Calculations on hexagonal Mg3(BO3)F3 (P63/m, No. 176) with DFT-HSE06 yield a computed band gap of 7.59 eV.
With DFT-HSE06, we obtain for Pb2ScSbO6 (C2/c) a computed band gap of 3.88 eV.
With DFT-HSE06, we obtain for triclinic CeHf3O8 (P-1, No. 2) a computed band gap of 4.06 eV.
Calculations on brannerite-type zinc metavanadate with DFT-HSE06 yield a computed band gap of 3.82 eV. Experimentally, it has a band gap of 2.09 eV (powder, diffuse reflectance).
Calculations on rhombohedral Li4SrP2 (R-3m, No. 166) with DFT-HSE06 yield a computed band gap of 1.65 eV.
Calculations on Sr2TaN3 (C2/c) with DFT-HSE06 yield a computed band gap of 3.52 eV.
Calculations on tetragonal CdSb2 (I4122, No. 98) with G0W0 with spin-orbit coupling yield a computed band gap of 0.31 eV.
With r2SCAN+rVV10, we obtain for monoclinic Y4Te7 (C2/m, No. 12) a computed band gap of 0.76 eV.
Calculations on monoclinic CsNaHfTe3 (C2/c, No. 15) with DFT-r2SCAN yield a computed band gap of 1.35 eV.
Calculations on orthorhombic zinc orthovanadate (Zn3V2O8) (Cmce, No. 64) with r2SCANh yield a computed band gap of 4.05 eV. When it is measured, the band gap is 2.96 eV (powder, UV-vis absorption edge with integrating sphere).
With DFT-HSE06, we obtain for KAgZrTe3 (P21/m) a computed band gap of 0.67 eV.
Calculations on tetragonal zirconium germanate (ZrGeO4) (I41/amd, No. 141) with DFT-r2SCAN yield a computed band gap of 5.01 eV.
With DFT-HSE06, we obtain for Na4Sc3InSi8O24 (P2) a computed band gap of 6.65 eV.
With DD-r2SCANH with spin-orbit coupling, we obtain for tetragonal zinc indium telluride (ZnIn2Te4) (I-4, No. 82) a computed band gap of 1.64 eV. As measured, it has a band gap of 1.4 eV (indirect, photoconductivity).
Calculations on LuCuO2 (R-3m) with DD-RSH-CAM with spin-orbit coupling yield a computed band gap of 4.81 eV.
With DFT-HSE06, we obtain for Mg3ZnS4 (P-43m) a computed band gap of 4.10 eV.